First-principles data

[optB86b-vdW] Al1 Mn3 Sc2 in R-3m: theoretical band-gap energy = 0.00 eV
[r2SCAN] Cr2 Nb1 Se6 in C2/m, 2D form, 2 ML: theoretical band-gap energy = 0.00 eV
[HISS+SOC] Ge1 La1 Rh1 in I4_1md: theoretical band-gap energy = 0.00 eV
[WC] Ba1 Ca1 Te2 in P4/mmm: theoretical band-gap energy = 1.87 eV
[LDA] F1 H2 K2 Rb1 in I4/mmm, (110) surface, 11.2 Å thick: theoretical band-gap energy = 3.01 eV
[r2SCAN] Ag2 As1 S3 in Imm2, (010) surface, 22.8 Å thick: theoretical band-gap energy = 0.00 eV
[HSE06] Na2Cu2CrTe4 in C2/m: theoretical band-gap energy = 0.00 eV
[HSE06] Nb1 Rh5, (100)-cut slab, about 8 Å thick, with tantalum in place of the outermost niobium: theoretical band-gap energy = 0.00 eV
[HSE06] Co3 Rh1 in Pm-3m, (311) surface, 5.4 Å thick: theoretical band-gap energy = 0.00 eV
[HISS] Mg5Rh6Sn in Cmmm, (010) surface, 6.6 Å film: theoretical band-gap energy = 0.00 eV
[HSE06+D3] Bi1 Si1 Te3 in R-3: theoretical band-gap energy = 1.34 eV; vs experiment: band gap = 0.25 eV (infrared absorption edge)
[SCAN+rVV10] TaSe2 (tantalum(IV) selenide) in R-3m: theoretical band-gap energy = 0.00 eV; vs experiment: TaSe2 (phase not stated): band gap = 0 eV (a metal, no gap)
[PBEsol] Au2 Bi3 in P6_3/mmc, (0001) surface, 20.0 Å thick: theoretical band-gap energy = 0.00 eV
[r²SCAN-L] Ag2 Au6 In1 Sb1 in C2: theoretical band-gap energy = 0.00 eV
[HSEsol] Rh1 S8 Sb3 in R-3m, 2D form, 2 ML: theoretical band-gap energy = 0.00 eV
[HSE06] MnIr5, (010) film, about 11 Å thick, with Pt for the outermost Ir: theoretical band-gap energy = 0.00 eV